Simulation summary

rutile WO2 in P4_2/mnm | PBEsol | volume: 11.0 Å³/atom [experiment: WO2 (P21/c): volume = 11.09 Å³/atom (diffraction)]
LaAu3SiAl in P2/m | PET-OMat-S (machine-learned potential) | polycrystalline shear modulus in the Voigt-Reuss-Hill approximation: 38.23 GPa | VRH-averaged elastic modulus E: 101.5 GPa | Poisson's ratio (Voigt–Reuss–Hill average): 0.328 | isotropic aggregate VP: 3.695 km s⁻¹ | aggregate shear-wave velocity VS: 1.870 km s⁻¹ | elastic-constant Debye temperature TD: 230.4 K
Ni-Sn compound NiSn in Pm-3m | SevenNet-l3i5 (machine-learned potential) | volume: 16.5 Å³/atom [experiment: NiSn (P63/mmc): volume = 18.18 Å³/atom (diffraction)]
TaReS2Te2 in P3m1, -0.75% (0001) biaxial strain | PBE+D3(BJ) | out-of-plane strain ε⊥ for the (0001) orientation: 0.384 %
HfZrGe2O8 in Pm | SevenNet-l3i5 (machine-learned potential) | volume: 11.8 Å³/atom
Mg2PBr in P-6m2 | PBE | hole effective mass (harmonic mean over directions): 0.605 m₀
MnFeCo3Ni3 in P-4m2, +1% biaxial strain in the (001) plane | PBE | net magnetization: 1.49 μ_B/atom
antiperovskite Sc3InN in Pm-3m, (001)-plane biaxial strain: -4.5%, cell clamped out of plane | PBE | density of states N(E) averaged over approximately EF ± 0.2 eV: 0.419 states/eV per atom | ΔE vs. the undeformed cell: 69.00 meV per atom | avg. in-plane stress (+ = tension): -15.54 GPa
Ga3PBi2 in Imm2 | PBE+D3(BJ) | calculated band-gap energy: 0.00 eV
thorium chromium silicide ThCr2Si2 in I4/mmm, +2% (001) biaxial strain | PET-OMat-S (machine-learned potential) | volume: 17.5 Å³/atom
cubic WO3, -2% (110) biaxial strain | PBEsol | ΔE vs. the undeformed cell: 16.28 meV per atom | avg. in-plane stress (+ = tension): -9.765 GPa
AgCrHfS4 in P2/m | PBE | net magnetization: 0.43 μ_B/atom
Mg4HfSiO8 in F-43m | MACE-MPA-0+D3(BJ) (machine-learned potential) | isotropic aggregate VP: 7.232 km s⁻¹ | aggregate shear-wave velocity VS: 3.859 km s⁻¹ | elastic-constant Debye temperature TD: 584.8 K
Sb4Se3Te3 in C2/m, at 6 GPa | MACE-MPA-0+D3(BJ) (machine-learned potential) | volume: 26.0 Å³/atom
tin oxide SnO2 in Fd-3m | LDA | lowest optical phonon frequency at Γ (imaginary shown as negative): -119.7 cm⁻¹ | relative permittivity εr (electronic contribution, averaged over directions): 2.647 [experiment: SnO2 (rutile, P42/mnm): electronic permittivity = 3.92 (low temperature)]
AlRu in Pm-3m, on the lattice of AlNi | r2SCAN | density of states N(E) averaged over approximately EF ± 0.2 eV: 0.634 states/eV per atom | Fermi velocity averaged over the Fermi surface: 6.709 10⁵ m/s